Formula; Symmetry; Theory; Cell volume per atom [Å^3/atom]; experiment
AlZn3; #194; SevenNet-0 (machine-learned potential); 15.7; -
YSc5N6; #10; PBE; 12.1; -
SnSi5; #10; PBEsol; 22.1; -
wurtzite cadmium(II) oxide; -; MACE-MPA-0+D3(BJ) (machine-learned potential); 16.6; CdO (Fm-3m): volume 12.95 Å³/atom (diffraction)
Ni4Pt2Si3; #38; r²SCAN; 12.5; -
Ti4NbN5; #71; PET-OMAD-S (machine-learned potential); 9.5; -
Hf3Sb; P63/mmc; PBE; 21.6; -
ordered Mg0.5Zn0.5O; #123; r²SCAN; 9.5; -
CdHg3SeTe3; #160; PET-MAD-S 1.6 (machine-learned potential); 33.9; -
MoAlSi; #153; PET-OMat-S (machine-learned potential); 14.4; -
Hf4TeSe6S; #156; rev-vdW-DF2; 25.8; -
ScInAlGaO6; #146; PBEsol; 10.6; -
monoclinic indium tantalate; -; SevenNet-0 (machine-learned potential); 12.5; volume 11.98 Å³/atom (diffraction)
fcc copper; -; PBE; 12.0; volume 11.81 Å³/atom (diffraction)
ordered LiCl0.75Br0.25; #166; PBE; 18.0; -
Pb6S5Se; C2/m; PBEsol; 26.1; -